monoclinic Na$_{2}$In$_{2}$GeS$_{6}$ in No. 9 (+0.75% [100] uniaxial strain) was studied in HSE06@PBE, where its theoretical energy band gap equals 3.2 eV. As measured, unstrained Na2In2GeS6 (Cc) has a band gap of 3.17 eV (powder, 298 K, UV-vis diffuse reflectance).
Within HSE06@PBE, monoclinic Mg$_{2}$Cd$_{2}$P$_{2}$BrCl in No. 5 (+1.5% [010] uniaxial strain) is found to have a theoretical energy band gap of 2.4 eV.